{"compound": "(010) NiAgAl2 surface", "space_group": "C2/m", "system": "8.5 Å thick", "method": "PBE", "surface energy [J m⁻²]": 1.3}
{"compound": "Fe2Co3Ni3", "space_group": "P-4m2", "system": "Li substituting for Ni (next to 4 Co, 4 Fe and 4 Ni), 16.7% Li", "method": "PBE", "density of states N(E) averaged over approximately EF ± 0.4 eV [states/eV per atom]": 0.820, "spin polarization near the Fermi level [%]": -50.74, "total magnetization of the cell [μB]": 23.13, "maximum atom-resolved spin moment [μB]": 2.767}
{"compound": "inverse spinel magnesium orthostannate", "space_group": "Imma", "system": "In_{Sn}, 1 out of 4", "method": "r2SCAN+rVV10", "theoretical widest DOS gap near the Fermi level EF [eV]": 2.986, "theoretical E_gap (HOMO-LUMO) [eV]": 0.000}
{"compound": "(110) calcium hexaboride surface", "space_group": "Pm-3m", "system": "11.7 Å thick", "method": "r2SCAN", "work function [eV]": 5.1, "measured": "CaB6 (Pm-3m): work function 2.86 eV (thermionic emission)"}
{"compound": "Y2Al2GeSi", "space_group": "C2/m", "system": "As substituting for Ge, 25% As", "method": "rev-vdW-DF2", "density of states N(E) averaged over approximately EF ± 0.4 eV [states/eV per atom]": 0.303}
{"compound": "(11-20) Al5P3As2 surface", "space_group": "R3m", "system": "7.9 Å thick", "method": "PBE", "remark": "doubtful: it includes the strain energy of another functional's geometry", "surface energy [J m⁻²]": 0.8}
{"compound": "In2Ga3AlN6", "space_group": "P3m1", "system": "neutral V_{In} (site 1 of 2), 36-atom cell, μi = μi(pure element)", "method": "PBE", "formation energy [eV]": 5.4}
{"compound": "Ge2BiSbS5", "space_group": "Cm", "method": "PBEsol", "conduction-band effective mass [m₀]": 0.15}
{"compound": "HfTi4N5", "space_group": "R-3m", "system": "neutral Ti_{Hf}, 40-atom host supercell", "method": "PBEsol", "density of states N(E) averaged over approximately EF ± 0.4 eV [states/eV per atom]": 0.396}
{"compound": "Si4Ge3C", "space_group": "P-43m", "method": "SCAN", "heat of formation [eV atom⁻¹]": 0.2}
{"compound": "NiAl", "space_group": "P6/mmm", "system": "(10-11) surface, 4.8 Å film", "method": "LDA", "work function [eV]": 4.3, "measured": "NiAl (CsCl structure (B2), Pm-3m): work function 4.81 eV ((110) face, photoemission low-energy cutoff)"}
{"compound": "CdZnO2", "space_group": "R3m", "system": "(11-20) surface, 6.7 Å film", "method": "PBE", "ionization potential (IP) [eV]": 5.8}
{"compound": "In3Ga3P2Sb4", "space_group": "P2", "system": "neutral In-on-P antisite (site 2 of 2), 24-atom cell", "method": "PBE", "mean outward displacement of first-shell atoms from the defect site [Å]": 0.163, "largest displacement magnitude among host-lattice atoms [Å]": 0.274}
{"compound": "K2As2SnS6", "space_group": "P-3", "method": "PBEsol", "a [Å]": 6.668, "c [Å]": 7.228, "measured": "a = 6.717, c = 7.204 Å (293 K, diffraction)"}
{"compound": "PbSiGe10", "space_group": "P1", "method": "RPBE", "volume [Å3/atom]": 23}
{"compound": "HfSeTe", "system": "two-dimensional (2D) nanosheet", "method": "PBEsol", "remark": "doubtful", "work function [eV]": 4.9}
{"compound": "half-Heusler ScNiSb", "space_group": "F-43m", "method": "r2SCAN", "a [Å]": 6.084, "ρ_calc [g/cc]": 6.649, "average nearest-neighbor distance [Å]": 2.634, "minimum nearest-neighbour distance [Å]": 2.634, "measured": "a = 6.076 Å (half-Heusler, MgAgAs type, 300 K, powder X-ray diffraction)"}
{"compound": "1T-chromium ditelluride", "method": "PBEsol", "density of states N(E) averaged over approximately EF ± 0.2 eV [states/eV per atom]": 0.504, "average vF [10⁵ m/s]": 5.231, "spin polarization near the Fermi level [%]": 48.58, "maximum atom-resolved spin moment [μB]": 2.664}
{"compound": "In3GaAl2N6", "space_group": "Cm", "method": "PBEsol", "volume [Å3/atom]": 13}
{"compound": "SnSi4C3Ge2", "space_group": "R3m", "method": "PBE", "heat of formation [eV atom⁻¹]": 0.4}
{"compound": "Ir2AlSi2", "space_group": "P-3m1", "system": "Cu substituting for Ir, 16.7% Cu", "method": "PBE", "density of states N(E) averaged over approximately EF ± 0.4 eV [states/eV per atom]": 0.148}
{"compound": "(001) rutile tin dioxide surface", "space_group": "P4_2/mnm", "system": "8.0 Å thick", "method": "vdW-DF-cx", "ionization potential (IP) [eV]": 6.3, "measured": "SnO2 (P42/mnm): ionisation energy 8.6 eV"}
{"compound": "rock-salt niobium carbide", "space_group": "Fm-3m", "system": "neutral V_{Nb}, 54-atom host supercell", "method": "optB88-vdW", "density of states N(E) averaged over approximately EF ± 0.4 eV [states/eV per atom]": 0.336}
{"compound": "PbRe2O6", "space_group": "R-3m", "system": "Bi_{Re}, 1 out of 6", "method": "PBE", "density of states N(E) averaged over approximately EF ± 0.4 eV [states/eV per atom]": 0.347}
{"compound": "MgCdTe2", "space_group": "P3m1", "system": "Bi substituting for Mg, 1 in 9", "method": "MACE-MPA-0+D3(BJ) (machine-learned potential)", "energy of substitution [eV]": 2.5}
{"compound": "(11-20) 1H-CaAlSi surface", "system": "12.6 Å thick", "method": "PBE", "average nearest-neighbor distance [Å]": 2.698, "vertical distance between the film's topmost and bottommost nuclei [Å]": 11.05, "minimum nearest-neighbour distance [Å]": 2.412}
{"compound": "NiSb2", "space_group": "Pnnm", "system": "(010) surface, 9.6 Å film", "method": "r2SCAN", "density of states N(E) averaged over approximately EF ± 0.2 eV [states/eV per atom]": 0.523}
{"compound": "SiGe", "space_group": "P3m1", "system": "neutral Si_{Ge} (next to 3 Ge and 1 Si), Ge-rich limit, 32-atom supercell", "method": "rVV10", "remark": "doubtful: it includes the strain energy of another functional's geometry", "formation energy [eV]": -0.3}
{"compound": "(001) Mg2Zn surface", "space_group": "C2/c", "system": "12.4 Å thick", "method": "PBE", "density of states N(E) averaged over approximately EF ± 0.2 eV [states/eV per atom]": 0.359}
{"compound": "NbWS4", "space_group": "Pmma", "system": "two-dimensional (2D) nanosheet, 2 ML", "method": "LDA", "density of states N(E) averaged over approximately EF ± 0.2 eV [states/eV per atom]": 0.468}
{"compound": "InGaN2", "space_group": "P3m1", "method": "HSE06@PBE", "theoretical energy gap [eV]": 1.5, "measured": "In0.5Ga0.5N (alloy, wurtzite, P63mc): band gap 1.75 eV (film, 295 K, optical absorption)"}
{"compound": "(10-10) yttrium fluoride surface", "space_group": "P-3m1", "system": "10.2 Å thick", "method": "PBE0@PBE", "EA [eV]": 1.1}